{"compound": "Fe₂Pd₈Ag", "space_group": "C2/m", "system": "(100) surface plane, film thickness 13.2 Å", "method": "DFT-HSE06", "net moment [μB per atom]": 0.86}
{"compound": "Hf₂TiCrC₄", "space_group": "C2/m", "system": "(010) surface plane, film thickness 7.8 Å", "method": "DFT-HSE06", "net moment [μB per atom]": 0.15}
{"compound": "TaWNb₂Co₆Al₆", "space_group": "I4mm", "method": "DFT-PBEsol", "net moment [μB per atom]": 0.12}
{"compound": "Ni₅In", "space_group": "Cmmm", "system": "(100) surface plane, film thickness 3.6 Å", "method": "DFT-PBEsol", "net moment [μB per atom]": 0.42}
{"compound": "UCo", "space_group": "I2₁3", "system": "(110) surface plane, film thickness 4.4 Å", "method": "SOGGA", "remark": "doubtful", "net moment [μB per atom]": 0.49}
{"compound": "MnCoGe", "space_group": "Pnma", "experimental value": "net moment 1.29 μB/atom", "method": "GAM", "net moment [μB per atom]": 1.33}
{"compound": "Fe₃Co₃Pt", "space_group": "I4mm", "method": "DFT-r2SCAN", "net moment [μB per atom]": 2.11}
{"compound": "Ba6Ni2S3O5", "space_group": "C2", "method": "DFT-HSE06", "net moment [μB per atom]": 0.25}